Task: estimate the PBE result for GaAlSb2 [P3m1] (remark: doubtful: the gap is so narrow that the bands may be inverted).
Answer: harmonic average of the effective mass of holes over crystal directions 0.053 m0

Task: estimate the PET-OMAD-S (machine-learned potential) result for In6P5As [Cm].
Answer: Debye temperature (elastic) 280.8 K

Q: What does rev-vdW-DF2 give for NbS2 [P-3m1] (remark: without LO-TO splitting)?
A: The highest Γ-point phonon frequency is 394 cm⁻¹.
In experiments on NbS2 (3-layer polytype, R3m), the highest zone-centre phonon is 450 cm⁻¹ (Raman spectroscopy).

Task: estimate the GFN1-xTB (tight binding) result for a sheet of W2S3Se (+1% biaxial strain in its plane).
Answer: computed lowest direct bandgap 1.976 eV

Task: estimate the rev-vdW-DF2 result for CdTiH3F3 [Pmmm].
Answer: net magnetic moment μ 0.05 μ_B/atom

Q: What does LDA give for Y2AlGaO6 [R3]?
A: The computed lowest direct bandgap is 3.589 eV.

Task: estimate the r²SCAN result for HfNiSi [F-43m] (at 4 GPa).
Answer: min. optical phonon freq. at Γ (imag. as negative) 252.7 cm⁻¹

Task: estimate the WC result for HgZnSeTe [P3m1].
Answer: volume 29.0 Å^3/atom

Q: What does HSE06@PBE give for M'-YTaO4 [P2/c]?
A: The computed lowest direct bandgap is 6.311 eV.
In experiments on YTaO4 (C2/c), the band gap is 5.0 eV (transmittance).

Task: estimate the PBEsol result for CaCu5-type YCu5 (-0.5% biaxial strain in the (0001) plane).
Answer: strain energy 0.596 meV/atom and direction-averaged in-plane stress σ_ip (positive for tension) -0.997 GPa

Q: What does PBE give for LaBrCl2 [Pm] (-1.5% uniaxial strain along [100])?
A: The volume is 28.8 Å^3/atom.

Q: What does PET-OMAD-S (machine-learned potential) give for AgCuGa [R3m]?
A: The min. optical phonon freq. at Γ (imag. as negative) is 79.74 cm⁻¹.